## 2H-CuScO2 in P63/mmc, hexagonal, -0.8% (0001) biaxial strain
DFT-PBE results
strain normal to the (0001) plane: 0.429 %

## lithium indium gallium oxide Li2InGaO4 in P-6m2, hexagonal
DFT-PBE results
mean electron effective mass: 0.32 m_e

## Ge, 2D form
DFT-r2SCAN results
density of states within about 0.2 eV of the Fermi level: 0.092 states/eV per atom
mean in-plane Young's modulus of the sheet: 57.53 N/m

## strontium tin oxide Sr3SnO4, 2D form
PBE+rVV10L results
remark: doubtful
ionization energy: 3.05 eV

## Ca2ZrTiO4S2 in I4mm, on the lattice of Pb2ZrTiO4S2
DFT (LDA) results
static dielectric constant: 20.6

## gallium aluminum phosphide Ga2AlP3 in Cmc21, orthorhombic
DFT-PBEsol results
theoretical band gap: 1.49 eV

## Y2Cs2S3O in Pm, monoclinic
MS2 results
theoretical smallest direct gap: 2.386 eV

## hafnium zirconium oxide HfZrO4 in P-4m2, tetragonal
r2SCAN+SOC results
volume: 11.2 Å³/atom

## strontium copper sulfide SrCu2S2 in I4/mmm, tetragonal
GW (G0W0 from PBE) results
theoretical band gap: 1.60 eV

## galena (PbS) in Fm-3m, +1.5% uniaxial strain along [110]
DFT-PBEsol results
theoretical smallest direct gap: 0.385 eV
measured: unstrained PbS (rocksalt, Fm-3m): smallest direct gap 0.41 eV (300 K)

## Mo3SSe3Te2, sheet, +0.5% biaxial strain in its plane
DFT (LDA) results
remark: doubtful
ionization energy: 5.38 eV

## fluorite-type ScH2 in Fm-3m, cubic, +3% (001) biaxial strain
DFT-r2SCAN results
density: 2.763 g/cm³
mean distance to the nearest neighbour: 2.094 Å
shortest distance from H to its first shell of neighbours: 2.094 Å
longest distance from H to its first shell of neighbours: 2.094 Å
strain normal to the (001) plane: -2.006 %
measured: unstrained ScH2 (CaF2 type, Fm-3m): density 2.851 g/cm³ (298 K)

## 1T'-MoTe2, +0.5% axial strain in the [010] direction
r2SCAN+D3(BJ) results
volume: 25.7 Å³/atom
measured: unstrained MoTe2 (P63/mmc): volume 24.96 Å³/atom (diffraction)

## V5P4Br4 in Cm, monoclinic, +2% (001) biaxial strain
MACE-MPA-0 (machine-learned potential) results
energy relative to the unstrained cell: 2.738 meV/atom
mean in-plane stress, positive in tension: 1.070 GPa

## K2TeBrF6 in Fm-3m, at 3 GPa
DFT-r2SCAN results
volume: 20.8 Å³/atom

## ZnBa2TeO6 in Fm-3m, cubic, -1% (001) biaxial strain
BLYP results
remark: doubtful
hole mass (harmonic mean over directions): 1.249 m_e

## SrZnOsO4 in I4mm, at 1.5 GPa
DFT-PBEsol results
lattice constant a: 3.770 Å
lattice constant c: 12.48 Å
density: 7.622 g/cm³
mean distance to the nearest neighbour: 1.975 Å
shortest distance from O to its first shell of neighbours: 1.886 Å
longest distance from O to its first shell of neighbours: 2.146 Å

## Sr2PVO6 in P4/mmm, tetragonal
MACE-MPA-0 (machine-learned potential) results
lowest optical phonon at the zone centre (negative if imaginary): -544.2 cm⁻¹

## InBPSb in P3m1
DFT-PBE results
formation energy: 0.14 eV/atom

## zinc palladium oxide ZnPdO2 in Pmna, orthorhombic, +2% biaxial (010) strain at constant perpendicular cell length
HSE06@PBE results
theoretical smallest direct gap: 2.720 eV

## iridium nickel silicide IrNi3Si4 in Pm, monoclinic, +0.75% (010) biaxial strain
GFN1-xTB (tight binding) results
remark: doubtful: it relaxed to a cell whose proportions differ from the given one's by over 8%
energy relative to the unstrained cell: 0.592 meV/atom
mean in-plane stress, positive in tension: 1.006 GPa

## Zn2SnSiO6 in R3, +3% biaxial strain in the (0001) plane
DFT-PBE results
remark: doubtful
energy relative to the unstrained cell: 21.39 meV/atom

## potassium yttrium hafnium telluride KYHf2Te6 in Amm2, orthorhombic
MACE-MPA-0 (machine-learned potential) results
formation energy: -0.81 eV/atom

## Al4GaAs4P in R3m, rhombohedral
DFT-PBEsol results
remark: without LO-TO splitting
highest zone-center phonon frequency: 435 cm-1